Simulation summary

Formula, Symmetry, System, Method, Remark, Computed E_g^dir [eV], experiment
orthorhombic HgS (mercury sulfide), Pmn2₁, "(100) facet, 3.8 Å thick film", hybrid DFT (HSE06), -, 1.800, "bulk HgS (hexagonal, P3121): band gap 2.0 eV (300 K)"
trigonal Hf₂CN₄, P3̄m1, "(101̄1) facet, 14.2 Å thick film", rMS-RPBEl, -, 2.923, -
cubic MgO₂ (magnesium peroxide), Pa3̄, -, HISS, -, 7.937, "MgO2 (Pa-3): optical gap 4.41 eV (nanostructure, UV-Vis absorption)"
KCNS, Pbcm, "(010) surface, 6.6 Å film", HSE06@PBE, -, 5.470, -
monazite-type strontium selenate, -, -, PBEsol+D3(BJ), -, 4.051, -
orthorhombic AlGaNP, Pmc2₁, "(110) facet, 9.1 Å thick film", hybrid DFT (HSE06), -, 2.374, -
Sr₂Sb₂Te, -, "(101) film, film thickness ~12 Å, plane indexed on the ordered lattice, As replacing the outermost Sb atoms", HSEsol+SOC, doubtful: the gap is so narrow that the bands may be crossed or inverted, 0.019, -
layered RhLiO₂, -, "(112̄0) facet, 9.1 Å thick film", N12-SX, -, 1.149, -